Simulation summary

## Cs2Hg3Ti2S8 [P-1]
PBEsol results
θ_D^el: 142.7 K

## Cs2Ag2HfS4 [#21]
PBEsol results
S-wave velocity of the polycrystalline material: 1.714 km/s
θ_D^el: 187.1 K

## dititanium nitride [#164], strained +3.6% in shear between [11-20] and [1-100]
MACE-MPA-0 (machine-learned potential) results
strain energy: 6.773 meV per atom
tangential stress: 4.850 GPa

## TiMo2Ga9 [#69]
HSE06 results
remark: doubtful: the cell is unstable against strain in DFT
VRH shear modulus G: 82.65 GPa
isotropic Young's modulus in the Voigt–Reuss–Hill (VRH) scheme: 206.9 GPa
Poisson's ratio (Voigt–Reuss–Hill average): 0.252
polycrystalline P-wave velocity: 5.587 km/s
S-wave velocity of the polycrystalline material: 3.219 km/s
θ_D^el: 431.1 K

## CdAg [#141]
PBEsol+D3(BJ) results
cell volume per atom: 17.3 Å^3/atom
experimental value: CdAg (Pm-3m): volume = 18.46 Å³/atom (diffraction)

## LaPdSi [#187], uniaxial strain ∥ [1-100]: +1.2%
r²SCAN results
minimum optical phonon frequency ω_min at the Γ point (imaginary modes negative): 95.88 1/cm

## Ag3VS2Se2 [#35]
r2SCAN+D3(BJ) results
minimum optical phonon frequency ω_min at the Γ point (imaginary modes negative): 30.18 1/cm

## In2AlPSb2 [#8]
LDA results
remark: doubtful: the gap is so narrow that the bands may be inverted
electron band mass: 0.04 mₑ

## KMgPCl6 [P312], +3.6% biaxial strain in the (10-10) plane
vdW-DF3-opt1 results
cell volume per atom: 27.2 Å^3/atom

## SnSb2Te4 [R-3m]
HSE06 results
calculated minimum direct band gap: 0.459 eV

## Ba2SrY [Pmmm]
r²SCAN results
calculated energy gap: 0.00 eV

## La2S2Te [#71]
HSE06 results
calculated energy gap: 2.75 eV